DFT results

With CAM-B3LYP+SOC, we obtain for KLaTi2O6 (C2/m) (+2% uniaxial strain along [010]) a calculated Eg^dir of 8.272 eV.
Calculations on VFeF₆ (vanadium iron fluoride) (R3̄, rhombohedral) ((0001)-plane biaxial strain: +2%) with MS-PBEl yield a mean density of states in a window of roughly ±0.2 eV centred on EF of 0.606 states/eV per atom, a spin polarization near EF of -100 % and a maximum atom-resolved spin moment of 4.074 Bohr magnetons.
With DFT (LDA), we obtain for tetragonal BaO2 (I4/mmm) (+1.5% uniaxial strain along [001]) a calculated Eg^dir of 2.036 eV.
Calculations on Zn6SeS5 (P31m) with PET-MAD-S 1.6 (machine-learned potential) yield a volume of 20.1 Å³ per atom.
With DFT (r2SCAN), we obtain for Sn₂GeSi (C2, monoclinic) (under uniaxial strain of +1.2% in the [100] direction) (remark: doubtful: the gap is so narrow that the bands may be crossed or inverted) a calculated Eg^dir of 0.223 eV.
Calculations on HfZr₂TiN₄ (hafnium zirconium titanium nitride) (Pmm2, orthorhombic) with hybrid DFT (HSE06) (remark: doubtful: it includes the strain energy of another functional's geometry) yield an enthalpy of formation of -1.79 eV atom⁻¹.
With MS-B86bl, we obtain for Nb₃Fe₃Ni₃InGa₂ (Imm2, orthorhombic) (remark: doubtful: it includes the strain energy of another functional's geometry) a mixing enthalpy with respect to F4̄3m NbFeNiGa and F4̄3m NbFeNiIn of 7.562 meV per atom.
Calculations on Rb₂NaLiZn₂O₄ (Cm, monoclinic) with DFT (PBEsol) yield a volume of 15.0 Å³ per atom.
Calculations on CoNi2Ga (P4/mmm) with PBEsol+DMFT yield a largest lasting magnetic moment of any d shell in the paramagnetic regime of 1.157 Bohr magnetons, a largest instantaneous d-shell magnetic moment of 1.664 Bohr magnetons and a QP mass enhancement of 2.999.
With hybrid DFT (HSE06), we obtain for MgCd₃S₃Se (P3m1, trigonal) (pressure: 2 GPa) a calculated electronic band gap of 2.08 eV.
Calculations on the Hf-Zr-Ti-Al compound HfZr₂Ti₃Al₆ (C2/m, monoclinic) with DFT (PBEsol) yield an enthalpy of formation of -0.41 eV atom⁻¹.
With DFT (r2SCAN), we obtain for CaPd₂As₂ (calcium palladium arsenide) (I4/mmm, tetragonal) an a-axis lattice constant of 4.302 Å, a c lattice constant of 10.25 Å, a theoretical density of 7.051 g/cm^3 and a mean nearest-neighbour distance of 2.651 Å. Experimentally, CaPd2As2 (I4/mmm) has a = 4.282, c = 10.088 Å (ThCr2Si2-type, collapsed tetragonal, powder XRD).
With mBJ, we obtain for CaAlBiO (calcium aluminum bismuth oxide) (P6₃mc, hexagonal) an orientationally averaged effective hole mass (harmonic average) of 0.260 m_e.
Calculations on the Ta-Al-Sn compound Ta₂AlSn₃ (Fmm2, orthorhombic) with DFT (LDA) yield a mean density of states in a window of roughly ±0.4 eV centred on EF of 0.540 states/eV per atom.
Calculations on Ru₆ZnSi (ruthenium zinc silicide) (P4/mmm, tetragonal) (in the Fe₆ZnSi lattice) with hybrid DFT (HSE06) yield a calculated electronic band gap of 0.00 eV.
With DFT (PBEsol), we obtain for LiIrSe₂ (lithium iridium selenide) (P3̄m1, trigonal) (remark: without LO-TO splitting) a top zone-centre optical mode of 325 cm-1.